Computed values

thallium barium silver telluride (TlBaAg2Te4) in I4mm by r²SCAN -> V/N 31.3 Å^3/atom
TiIrBe4 in F-43m by r²SCAN -> V/N 9.9 Å^3/atom
intermetallic ErAgPb in F-43m by r²SCAN -> V/N 25.5 Å^3/atom
Li2Sn3(P2O7)2 in P-1 by HSE06 -> V/N 15.0 Å^3/atom
KSr2BiF8 in I4/mmm by r²SCAN -> V/N 16.2 Å^3/atom
ThMn12-type TiBe12 by r²SCAN -> V/N 8.6 Å^3/atom
intermetallic YPdAg in Pmma by r²SCAN -> V/N 21.4 Å^3/atom
potassium sodium copper oxide (KNa2CuO2) in I4mm, non-spin-polarized by r²SCAN -> V/N 16.8 Å^3/atom
FeB-type ZrSi by r²SCAN -> V/N 17.7 Å^3/atom [measured: volume 17.41 Å³/atom (diffraction)]
lead selenide (PbSe3) in P21/m, non-spin-polarized by rev-vdW-DF2 -> V/N 29.3 Å^3/atom
titanium rhodium zinc boride (TiRh18Zn10B8) in P4/mbm by r²SCAN -> V/N 12.2 Å^3/atom
niobium copper silicide (Nb2CuSi2) in Immm by r²SCAN -> V/N 14.5 Å^3/atom
AgZn2O(BO3) in P21/c by r²SCAN -> V/N 13.8 Å^3/atom
Cd2GeTe4 in I-4 by r2SCAN+rVV10 -> V/N 32.8 Å^3/atom
Zr3Te2S4 in P-3m1 by HSE06+D3 -> V/N 23.4 Å^3/atom
NaGaGeS4 in P21/c by r2SCAN+rVV10 -> V/N 25.3 Å^3/atom
Sr3La(CN2)2F5 in Cm by r2SCAN+rVV10 -> V/N 14.2 Å^3/atom
intermetallic Y3Zn11 in Immm by r²SCAN -> V/N 17.4 Å^3/atom
CuPdAsSe2 in P21/c by r²SCAN -> V/N 22.0 Å^3/atom
zirconium nitride (Zr2N) in P-31m by r²SCAN -> V/N 16.0 Å^3/atom
BiAlO3 in Pcca by HSE06 -> V/N 13.4 Å^3/atom
Hf18Cu24Si12B in Amm2, non-spin-polarized by r²SCAN -> V/N 14.8 Å^3/atom
gallium aluminum antimonide (Ga3AlSb4) in P-43m by r²SCAN -> V/N 29.0 Å^3/atom
Hf2Se3S3 in Pm by r2SCAN+rVV10 -> V/N 21.9 Å^3/atom